DFT results

- CoRuNiAl [P4/mmm], 2 + 2 superlattice: DFT (PBEsol) volumetric mass density 8.662 g/cm3, mean nearest-neighbour distance 2.469 angstrom, a 4.078 angstrom, c lattice constant 11.33 angstrom, mean Ru–neighbor distance (8 nearest neighbors) 2.534 angstrom, mean Co–neighbor distance (8 nearest neighbors) 2.433 angstrom
- LaAg2AlIn [I4mm], 3 + 3 superlattice: r2SCAN meta-GGA volumetric mass density 7.150 g/cm3, mean nearest-neighbour distance 2.820 angstrom, a 4.609 angstrom, c lattice constant 32.57 angstrom, mean Al–neighbor distance (5 nearest neighbors) 2.618 angstrom, mean In–neighbor distance (5 nearest neighbors) 2.751 angstrom
- TiRu [P4/nmm, No. 129]: r2SCAN meta-GGA volumetric mass density 8.233 g/cm3, mean nearest-neighbour distance 2.524 angstrom, a 3.133 angstrom, c lattice constant 6.121 angstrom, mean Ti–neighbor distance (14 nearest neighbors) 2.873 angstrom
- Hf4GaGe [P4/mbm], 2 + 2 superlattice: r2SCAN meta-GGA volumetric mass density 12.29 g/cm3, mean nearest-neighbour distance 2.755 angstrom, a 6.646 angstrom, c lattice constant 10.48 angstrom, mean Ge–neighbor distance (10 nearest neighbors) 2.797 angstrom, mean Ga–neighbor distance (10 nearest neighbors) 2.790 angstrom
- ZrNb2Cd [P4_2/mmc, No. 131]: r2SCAN meta-GGA volumetric mass density 8.275 g/cm3, mean nearest-neighbour distance 2.756 angstrom, a 5.343 angstrom, c lattice constant 5.475 angstrom, mean Zr–neighbor distance (14 nearest neighbors) 3.123 angstrom
- Cu2AlGaS4 [I-4, No. 82], 1 + 1 superlattice: HSE06 hybrid DFT volumetric mass density 3.884 g/cm3, mean nearest-neighbour distance 2.284 angstrom, a 5.355 angstrom, c lattice constant 10.50 angstrom, mean Ga–neighbor distance (4 nearest neighbors) 2.290 angstrom, mean Al–neighbor distance (4 nearest neighbors) 2.264 angstrom
- Ni2Pd2Au [Pmmn], 2 + 2 superlattice: DFT (PBEsol) volumetric mass density 12.92 g/cm3, mean nearest-neighbour distance 2.573 angstrom, a 3.621 angstrom, cell parameter along the b axis 13.69 angstrom, c lattice constant 5.472 angstrom, mean Ni–neighbor distance (11 nearest neighbors) 2.616 angstrom
- RbTlF2 [Amm2, No. 38], 3 + 3 superlattice: r2SCAN+rVV10 volumetric mass density 6.369 g/cm3, mean nearest-neighbour distance 2.577 angstrom, a 4.035 angstrom, cell parameter along the b axis 3.659 angstrom, c lattice constant 34.73 angstrom, mean Tl–neighbor distance (5 nearest neighbors) 2.702 angstrom
- LaZrScSi [Amm2, No. 38], 1 + 1 superlattice: r2SCAN meta-GGA volumetric mass density 5.041 g/cm3, mean nearest-neighbour distance 2.980 angstrom, a 4.419 angstrom, cell parameter along the b axis 4.395 angstrom, c lattice constant 20.57 angstrom, mean Zr–neighbor distance (10 nearest neighbors) 3.107 angstrom
- LaYTa2O8 [P2/c, No. 13], 2 + 2 superlattice: HSE06 hybrid DFT volumetric mass density 7.615 g/cm3, mean nearest-neighbour distance 1.988 angstrom, a 5.202 angstrom, cell parameter along the b axis 11.25 angstrom, c lattice constant 5.384 angstrom, angle β between the conventional lattice vectors a and c 96.54 degrees
- Ti4Cu3Ni3 [Cmmm, No. 65], 1 + 1 superlattice: DFT (PBEsol) volumetric mass density 7.182 g/cm3, mean nearest-neighbour distance 2.515 angstrom, a 4.364 angstrom, cell parameter along the b axis 13.59 angstrom, c lattice constant 4.352 angstrom, mean Cu–neighbor distance (14 nearest neighbors) 2.736 angstrom
- Pt6AgAu [P4/mmm], 2 + 2 superlattice: r2SCAN meta-GGA volumetric mass density 19.46 g/cm3, mean nearest-neighbour distance 2.807 angstrom, a 3.977 angstrom, c lattice constant 15.92 angstrom, mean Ag–neighbor distance (12 nearest neighbors) 2.808 angstrom, mean Au–neighbor distance (12 nearest neighbors) 2.818 angstrom
- rock-salt zinc monosulfide [Fm-3m, No. 225]: r2SCAN meta-GGA volumetric mass density 4.985 g/cm3, mean nearest-neighbour distance 2.532 angstrom, a 5.064 angstrom, mean Zn–neighbor distance (6 nearest neighbors) 2.532 angstrom; vs lab value: ZnS (phase not stated): density = 4.11 g/cm³ (Irtran-2)
- GeBi2S2Te2 [Imm2, No. 44]: r2SCAN meta-GGA volumetric mass density 6.287 g/cm3, mean nearest-neighbour distance 2.650 angstrom, a 5.721 angstrom, cell parameter along the b axis 6.165 angstrom, c lattice constant 12.13 angstrom, mean Bi–neighbor distance (6 nearest neighbors) 3.021 angstrom
- molybdenum diarsenide [C2/m, No. 12]: r2SCAN meta-GGA volumetric mass density 8.022 g/cm3, mean nearest-neighbour distance 2.544 angstrom, a 9.069 angstrom, cell parameter along the b axis 3.325 angstrom, c lattice constant 7.742 angstrom, angle β between the conventional lattice vectors a and c 119.3 degrees; vs lab value: a = 9.064, b = 3.295, c = 7.715 Å (on the paper's own axes)
- GdErB3C2 [Pmmm, No. 47], 2 + 2 superlattice: DFT (PBEsol) volumetric mass density 7.633 g/cm3, mean nearest-neighbour distance 1.768 angstrom, a 3.355 angstrom, cell parameter along the b axis 3.626 angstrom, c lattice constant 13.63 angstrom, mean Gd–neighbor distance (10 nearest neighbors) 2.631 angstrom
- Cr3Fe3N2 [P321], 1 + 1 superlattice: DFT (PBEsol) volumetric mass density 7.504 g/cm3, mean nearest-neighbour distance 1.887 angstrom, a 4.586 angstrom, c lattice constant 4.271 angstrom, mean Cr–neighbor distance (2 nearest neighbors) 1.885 angstrom, mean Fe–neighbor distance (2 nearest neighbors) 1.888 angstrom
- CsKTlGaPb2 [Pmm2, No. 25], 1 + 1 superlattice: r2SCAN meta-GGA volumetric mass density 6.293 g/cm3, mean nearest-neighbour distance 3.277 angstrom, a 4.932 angstrom, cell parameter along the b axis 4.984 angstrom, c lattice constant 9.238 angstrom, mean Ga–neighbor distance (4 nearest neighbors) 3.077 angstrom
- Zn2SeS [P-4m2], 3 + 3 superlattice: HSE06 hybrid DFT volumetric mass density 4.665 g/cm3, mean nearest-neighbour distance 2.402 angstrom, a 3.936 angstrom, c lattice constant 16.66 angstrom, mean S–neighbor distance (4 nearest neighbors) 2.367 angstrom, mean Se–neighbor distance (4 nearest neighbors) 2.452 angstrom
- Cu4SnGeS2Te4 [Pmm2, No. 25], 1 + 1 superlattice: r2SCAN meta-GGA volumetric mass density 5.720 g/cm3, mean nearest-neighbour distance 2.406 angstrom, a 4.213 angstrom, cell parameter along the b axis 12.42 angstrom, c lattice constant 5.661 angstrom, mean Ge–neighbor distance (4 nearest neighbors) 2.535 angstrom
- TaCo4Cu [F-43m]: r2SCAN meta-GGA volumetric mass density 11.02 g/cm3, mean nearest-neighbour distance 2.471 angstrom, a 6.614 angstrom, mean Ta–neighbor distance (16 nearest neighbors) 2.772 angstrom
- ordered Hf0.5Ti0.5Cr2 [F-43m, No. 216], 1 + 1 superlattice: r2SCAN meta-GGA volumetric mass density 8.621 g/cm3, mean nearest-neighbour distance 2.593 angstrom, a 6.943 angstrom, mean Ti–neighbor distance (16 nearest neighbors) 2.910 angstrom, mean Hf–neighbor distance (16 nearest neighbors) 2.911 angstrom
- AuSF [C2/m, No. 12]: r2SCAN+D3(BJ) volumetric mass density 7.580 g/cm3, mean nearest-neighbour distance 2.020 angstrom, a 5.197 angstrom, cell parameter along the b axis 5.292 angstrom, c lattice constant 7.957 angstrom, angle β between the conventional lattice vectors a and c 96.68 degrees
- AuZn3 [I4/mmm, No. 139]: r2SCAN meta-GGA volumetric mass density 11.02 g/cm3, mean nearest-neighbour distance 2.745 angstrom, a 3.931 angstrom, c lattice constant 7.667 angstrom, mean Zn–neighbor distance (12 nearest neighbors) 2.757 angstrom